DFT results

* tetragonal HfO2 (space group P4_2/nmc, No. 137): r²SCAN+D3(BJ) enthalpy of formation -3.79 eV atom⁻¹; vs experiment: HfO2 (monoclinic, P21/c): formation enthalpy -1117.6 kJ/mol (298 K, combustion calorimetry)
* trigonal GeGa3SbSe7 (space group P3m1, No. 156): rVV10 enthalpy of formation -0.34 eV atom⁻¹
* Ta2O5 (space group Pmm2), +1.5% uniaxial strain along [010]: optB88-vdW calculated minimum direct band gap 2.717 eV; vs experiment: unstrained Ta2O5 (Amm2): band gap 4.0 eV (powder, diffuse reflectance)
* tetragonal AlAsO4 (space group I-4, No. 82): HSE06@PBE calculated band gap 6.38 eV